| Compound | Symmetry | Case | Method | Remark | Result | lab value |
|---|---|---|---|---|---|---|
| chalcopyrite MgSiAs2 | - | - | DFT (r2SCAN) | - | energy released on O2 uptake 9.31 eV per molecule; gravimetric O2 uptake in the first step 12.7 % | - |
| orthorhombic CaH2 | - | - | the RPA on formation and cohesion (on r2SCAN's orbitals) | - | RPA atomization energy per atom 2.71 eV per atom; RPA formation energy -0.64 eV per atom | cohesive energy 2.75 eV per atom, formation enthalpy -192.5 kJ/mol, or -0.665 eV/atom (298 K) |
| La2WO6 | I-42m, no. 121 | - | G0W0 from r2SCAN, before the exciton | - | calculated Eg (G0W0, no excitonic correction) 6.43 eV | - |
| ordered Sr0.25Ca0.75MgSi2O6 | P2, no. 3 | - | DFT (r2SCAN) | - | magnetic moment 0.00 μ_B/atom | - |
| Ge3Se4 | P21/c, no. 14 | - | optB86b-vdW | - | atomic volume 25.2 Å^3/atom | - |
| HfMoN2 | P63/mmc, no. 194 | - | hybrid DFT (HSE06) | - | maximum local moment m_max 0.89 Bohr magnetons; μ0M 0.34 T | - |
| Ba2NBr | R-3m | - | diffusion Monte Carlo on cohesion (with LDA's fixed nodes) | - | E_coh (DMC) 4.02 eV per atom | - |
| Fe5B2 | Cmmm, no. 65 | - | revTPSS | - | atomic volume 9.3 Å^3/atom | - |
| LiSbSe2 | R-3m, no. 166 | - | hybrid DFT (HSE06) | - | calculated energy gap 1.07 eV | - |
| matlockite-type BaClF | - | - | DFT (r2SCAN) | - | bulk modulus K 47 GPa | bulk modulus 44 GPa (single crystal, 298 K, ultrasonic pulse echo and Brillouin scattering) |
| Tl2VF6 | I4/mmm | - | DFT (r2SCAN) | the magnetic order is undecided | maximum local moment m_max 0.76 Bohr magnetons; μ0M 0.08 T | - |
| CaFe2O4-type CaV2O4 | - | - | r2SCAN+rVV10 | - | atomic volume 10.4 Å^3/atom | volume 10.54 Å³/atom (diffraction) |
| LaCu3Cr4O12 | Im-3, no. 204 | - | r2SCAN+U, Reuss's bound at 300 K | - | r2SCAN+U Reuss bulk modulus BR at 300 K 213.7 GPa | - |
| AgZnGaS3 | Cm, no. 8 | - | DFT (r2SCAN) | - | magnetic moment 0.00 μ_B/atom | - |
| chalcopyrite CuGaS2 | - | - | DFT (r2SCAN) | - | formation energy from the elements -0.71 eV per atom | - |
| Zr3Fe4Sn4 | Pnma, no. 62 | - | DFT (r2SCAN) | - | atomic volume 18.1 Å^3/atom | - |
| CdVO3 | Pnma | - | r2SCAN+U | - | atomic volume 13.4 Å^3/atom | volume 13.39 Å³/atom (diffraction) |
| Ga2SiS | I-42d, no. 122 | - | TASK | - | calculated TASK lowest direct band gap minus fundamental band gap 0.22 eV | - |
| HfV3O9 | C2, no. 5 | - | r2SCAN+U | - | bulk modulus K 79 GPa | - |
| LiHgAsO4 | I-4, no. 82 | - | DFT (r2SCAN) | - | atomic volume 14.7 Å^3/atom | - |
| HfOS(110) slab | P213, no. 198 | - | r2SCAN+rVV10 | - | surface energy per unit area 1.24 J m-2 | - |
| MoCoP | Pnma | (112) surface | DFT (r2SCAN) | - | workfunction 4.60 eV | - |
| Ti2VIn | Fm-3m, no. 225 | - | DFT (r2SCAN) | - | magnetic moment 0.46 μ_B/atom | - |
| Ba3(PO4)2 | R-3m, no. 166 | - | hybrid DFT (HSE06) | - | calculated energy gap 6.99 eV | - |
| MnZnGe | P4/nmm | (001) surface | DFT (r2SCAN) | - | surface energy per unit area 0.92 J m-2 | - |
| La2Pd2Sn | C2/c, no. 15 | - | DFT (r2SCAN) | - | formation energy from the elements -0.95 eV per atom | - |
| ThCu2Ge2 | I4/mmm, no. 139 | - | DFT (r2SCAN) | - | formation energy from the elements -0.52 eV per atom | - |
| Ca2VO3 | P-3m1, no. 164 | - | hybrid DFT (HSE06) | - | formation energy from the elements -2.81 eV per atom | - |
| Th3Si2 | P4/mbm | (211) surface | DFT (r2SCAN) | - | workfunction 3.16 eV | - |
| Y3Cu2Ga | P-3m1 | (01-13) surface | DFT (r2SCAN) | - | workfunction 3.30 eV | - |
| NaSr3RuO6(12-32) slab | R-3c, no. 167 | - | DFT (r2SCAN) | - | surface energy per unit area 1.21 J m-2 | - |
| Ca2Co2Cl | P63/mmc, no. 194 | - | DFT (r2SCAN) | - | formation energy from the elements -0.78 eV per atom | - |